Computed values

Task: estimate the HSE06 result for Tm2O2Se [P-3m1] (remark: 4f levels left out).
Answer: calculated VBM–CBM gap 3.1 eV

Task: estimate the HSE06 result for AlAsS4 [I-4].
Answer: calculated VBM–CBM gap 2.5 eV

Task: estimate the r2SCAN result for HfSc₂Se₄ [Cmmm, orthorhombic].
Answer: calculated VBM–CBM gap 0.0 eV

Q: What does r2SCAN+rVV10 give for Sr₃SiI₂ [Immm, orthorhombic]?
A: The calculated VBM–CBM gap is 0.2 eV.

Task: estimate the HSE06 result for MgMnI4 [R-3m].
Answer: calculated VBM–CBM gap 3.4 eV

Q: What does r2SCAN give for BeSc₂B₂C [P6̄m2, hexagonal]?
A: The calculated VBM–CBM gap is 0.0 eV.

Q: What does HSE06 give for Hf₃Er₄O₁₂ [P1̄, triclinic] (remark: 4f levels left out)?
A: The calculated VBM–CBM gap is 6.2 eV.

Task: estimate the HSE06 result for TiCuCs₂Cl₆ [I4/mmm, tetragonal].
Answer: calculated VBM–CBM gap 2.7 eV

Q: What does HSE06 give for TaCs₃Se₄ [Pnma, orthorhombic]?
A: The calculated VBM–CBM gap is 3.3 eV.

Q: What does r2SCAN give for Ni₂Po₂Br [R3̄m, rhombohedral]?
A: The calculated VBM–CBM gap is 0.0 eV.

Q: What does r2SCAN give for TlBiSiTe4 [I222]?
A: The calculated VBM–CBM gap is 0.8 eV.

Task: estimate the HSE06 result for Sr₇ClF₁₃ [P3, trigonal].
Answer: calculated VBM–CBM gap 7.8 eV

Q: What does HSE06+D3 give for SrSeS [Ima2, orthorhombic]?
A: The calculated VBM–CBM gap is 1.9 eV.

Q: What does HSE06 give for BaAgTeF [P4/nmm, tetragonal]?
A: The calculated VBM–CBM gap is 2.4 eV.

Q: What does HSE06 give for ordered Mg₀.₇₅Zn₀.₂₅Te [I4̄2m, tetragonal]?
A: The calculated VBM–CBM gap is 3.0 eV.

Q: What does DD-RSH-CAM with spin-orbit coupling give for Zn₂CaP₂ [P3̄m1, trigonal]?
A: The calculated VBM–CBM gap is 1.6 eV.

Task: estimate the HSE06 result for Rb2PdC2 [Pnnm].
Answer: calculated VBM–CBM gap 2.5 eV
Experiment gives Rb2PdC2 (P-3m1) an optical gap of 2.77 eV (at the absorption edge's inflection point, at an unstated temperature, by diffuse reflectance, on a powder).

Q: What does HSE06 give for orthorhombic PdSe2 [Pbca]?
A: The calculated VBM–CBM gap is 0.6 eV.
In the lab, it shows a band gap of 0.5 eV (layered pentagonal, optical transmission and reflection).

Task: estimate the r2SCAN result for Ca3Zn6Ga5 [Immm].
Answer: calculated VBM–CBM gap 0.0 eV

Q: What does r2SCAN give for ThOS [P4/nmm, tetragonal]?
A: The calculated VBM–CBM gap is 1.5 eV.
In experiments on it, the optical gap is 2.22 eV (at an unstated temperature, by optical absorption, on a single crystal).

Task: estimate the HSE06 result for AuCs₂SbCl₆ [Fm3̄m, cubic].
Answer: calculated VBM–CBM gap 0.9 eV

Task: estimate the HSE06 result for YLi₃Br₆ [C2/m, monoclinic].
Answer: calculated VBM–CBM gap 5.3 eV

Q: What does HSE06 give for BeNaSb [P6₃/mmc, hexagonal]?
A: The calculated VBM–CBM gap is 1.5 eV.

Q: What does r2SCAN give for BiLi₃BrCl₅ [P1, triclinic]?
A: The calculated VBM–CBM gap is 4.1 eV.

Task: estimate the DD-RSH-CAM with spin-orbit coupling result for Li2CdSiS4 [Pmn21].
Answer: calculated VBM–CBM gap 4.8 eV
When it is measured, the band gap is 3.76 eV.

Task: estimate the PBEsol result for CdSb₇As [P3m1, trigonal].
Answer: calculated VBM–CBM gap 0.0 eV

Q: What does HSE06 give for PbLi₂S₂ [P3̄m1, trigonal]?
A: The calculated VBM–CBM gap is 2.4 eV.

Q: What does HSE06 give for AlRbGe₂Te₆ [P1, triclinic]?
A: The calculated VBM–CBM gap is 1.6 eV.

Task: estimate the r2SCAN+rVV10 result for Na6H2TeS [I-42m].
Answer: calculated VBM–CBM gap 3.5 eV

Task: estimate the HSE06 result for ordered Mg₀.₅Zn₀.₅Cl₂ [I4̄, tetragonal].
Answer: calculated VBM–CBM gap 6.0 eV

Task: estimate the HSE06 result for AlKTe₂ [I4/mcm, tetragonal].
Answer: calculated VBM–CBM gap 2.4 eV

Task: estimate the r2SCAN result for Ac2RuZn [P4/mmm].
Answer: calculated VBM–CBM gap 0.0 eV